Simulation summary

[HSE06+D3] monoclinic KC2N3 (C2/m, no. 12): volume = 13.1 Å3/atom [experimental value: KC2N3 (P21/c): volume 17.37 Å³/atom (diffraction)]
[r2SCAN] trigonal CdMg2Sb2 (P3m1, no. 156): volume = 26.4 Å3/atom
[r2SCAN+rVV10] orthorhombic Ga2PbBr4 (Cmmm, no. 65): volume = 33.4 Å3/atom
[r2SCAN] hexagonal ZnYGe (P6_3/mmc, no. 194): volume = 20.1 Å3/atom